Calculated properties

Within rev-vdW-DF2, TaNiGe2 [P4/mmm] is found to have a volume of 14.9 Å3/atom.

YSc3In2N6 [P3m1, No. 156] was studied in HISS, where its compression modulus equals 212 GPa.

In5P3As2 [I-4m2] was studied in PBEsol+D3(BJ) (remark: doubtful: it includes the strain energy of another functional's geometry), where its ΔH_f equals -0.14 eV atom⁻¹.

Within PBEsol, Cs2PtCl2Br2 [Pmm2, No. 25] ((001) in-plane biaxial strain of -2%) is found to have a volume of 37.1 Å3/atom.

Within PBEsol, FeNbF6 [Fm-3m, No. 225] (+1% biaxial strain parallel to (001), zero out-of-plane strain) is found to have a net magnetization of 0.38 μ_B/atom.

Within HSE06, RbLiGa2S4 [I-4] (+3% biaxial strain in the (100) plane) (remark: without LO-TO splitting) is found to have a highest optical phonon frequency at Γ of 367 1/cm.

V2CoSi2 [Immm] was studied in PBEsol, where its near-Fermi-level density of states (DOS, window half-width ≈ 0.2 eV) equals 0.810 states/eV per atom, its VRH shear modulus G equals 115.6 GPa, its VRH-averaged elastic modulus E equals 293.1 GPa, its Poisson's ratio (Hill) equals 0.268, its longitudinal wave speed c_L in a polycrystal equals 7.884 km/s and its S-wave velocity of the polycrystalline material equals 4.438 km/s.

BaInGa3 [I-4m2, No. 119] ((001) in-plane biaxial strain of +1%) was studied in HSE06 (remark: without LO-TO splitting), where its highest optical phonon frequency at Γ equals 197 1/cm.

Within PET-MAD-S 1.6 (machine-learned potential), BaZn2InSn [I-4m2] is found to have a VRH shear modulus G of 30.14 GPa, a VRH-averaged elastic modulus E of 73.85 GPa, a C11 of 71.49 GPa, a C12 of 26.68 GPa, a C13 of 31.74 GPa and a C33 of 81.22 GPa.

Na2CuAs [Cmcm, No. 63] (ε_[001] = -1%, uniaxial) was studied in HSE06, where its unit-cell edge length a equals 8.840 Å, its b equals 7.222 Å, its lattice parameter c equals 5.285 Å, its mass per unit volume equals 3.631 g cm⁻³, its average nearest-neighbor distance equals 2.678 Å and its d_min(As–first shell) equals 2.339 Å.

BaSrPtI [P21/m, No. 11] was studied in PBEsol, where its volume equals 33.6 Å3/atom.

2H-SiC [P63mc] (+4.5% shear strain between [1-100] and [0001]) was studied in PBEsol, where its calculated VBM–CBM gap equals 2.00 eV. In the lab, unstrained SiC (2H, P63mc) shows a band gap of 3.3 eV (indirect).

InGaN2 [P3m1, No. 156] (ε_[0001] = -3%, uniaxial) was studied in HSE06, where its calculated VBM–CBM gap equals 1.64 eV. Experiment gives In0.5Ga0.5N (alloy, wurtzite, P63mc) a band gap of 1.75 eV (film, 295 K, optical absorption).

Within PBEsol, titanium orthosilicate (TiSiO4) [I-4, No. 82] is found to have a volume of 20.6 Å3/atom.

GaAl3SbAs3 [R3m, No. 160] was studied in GFN1-xTB (tight binding) (remark: without LO-TO splitting), where its highest optical phonon frequency at Γ equals 350 1/cm.

Within PBEsol, Pb2CdS2Se [Cm] (+3% biaxial strain in the (001) plane, other dimensions held) is found to have a minimum optical phonon frequency ω_min at the Γ point (imaginary modes negative) of 34.77 1/cm.

Within LAK, Ta2NbN3 [P-62c, No. 190] is found to have a calculated VBM–CBM gap of 0.00 eV.

Within PET-OMAD-S (machine-learned potential), molybdenum dinitride (MoN2) [Fd-3m, No. 227] is found to have a minimum optical phonon frequency ω_min at the Γ point (imaginary modes negative) of 65.18 1/cm.

Mo5WCo2 [P-4m2, No. 115] was studied in EAM (force field), where its volume equals 15.3 Å3/atom.

Within AM05, Hg5S2Se2Te [R3m, No. 160] is found to have a calculated VBM–CBM gap of 0.00 eV.

Within PET-OMat-S (machine-learned potential), MgCdSc8Zr2 [I4/mmm, No. 139] (+1.6% biaxial strain parallel to (110), zero out-of-plane strain) (remark: without LO-TO splitting) is found to have a highest optical phonon frequency at Γ of 229 1/cm.

Within PET-MAD-S 1.6 (machine-learned potential), TiTaAgC [R3m, No. 160] is found to have a C44 of 23.96 GPa, a Poisson's ratio (Hill) of 0.358, a longitudinal wave speed c_L in a polycrystal of 4.645 km/s, a S-wave velocity of the polycrystalline material of 2.182 km/s and a Θ_D (elastic) of 300.6 K.

Ni2In3 [P-3m1, No. 164] was studied in PET-OMAD-S (machine-learned potential), where its volume equals 17.4 Å3/atom. When Ni2In3 (P-3m1) is measured, the volume is 17.65 Å³/atom (diffraction).

Within PBEsol+D3(BJ), delafossite silver indium oxide ((11-20) in-plane biaxial strain of -0.8%) is found to have a volume of 14.5 Å3/atom. As measured, unstrained AgInO2 (R-3m) has a volume of 14.63 Å³/atom (diffraction).

InGa5P5Sb [P3m1, No. 156] ((0001) in-plane biaxial strain of +2.4%) was studied in r2SCAN, where its volume equals 23.4 Å3/atom.

Within LDA, ruthenium monoboride (RuB) [I41md, No. 109] is found to have a resistivity–mean free path product in the basal plane of 9.198 10⁻¹⁶ Ω m² and a bulk resistivity × MFP, c direction of 9.895 10⁻¹⁶ Ω m².

Rb2Li2TeSe [Imma, No. 74] was studied in M08-HX, where its calculated VBM–CBM gap equals 4.65 eV.

GeBi4Te7 [P-3m1, No. 164] ((0001) in-plane biaxial strain of -1%) was studied in optB86b-vdW, where its calculated VBM–CBM gap equals 0.63 eV. In experiments on unstrained GeBi4Te7 (P-3m1), the band gap is 0.21 eV (electrical resistivity).

Within LDA, ZnGe3O4 [Pmm2] is found to have a conduction-band effective mass of 0.68 m₀.

Within PBEsol, BaCaSe2O6 [R-3, No. 148] is found to have a total (electronic + ionic) dielectric constant of 11.7.

HfGe2 [Cmcm] (+1.5% biaxial strain in the (001) plane, other dimensions held) was studied in HISS, where its calculated VBM–CBM gap equals 0.00 eV. Measurements on unstrained HfGe2 (Cmcm) find a band gap of 0 eV (a metal, no gap).

Within r2SCAN+D3(BJ), gamma-indium monoselenide (-3% biaxial strain parallel to (0001), zero out-of-plane strain) is found to have a strain-induced change in total energy of 16.96 meV atom⁻¹ and a mean in-plane stress σ_∥ (positive = tensile) of -3.229 GPa.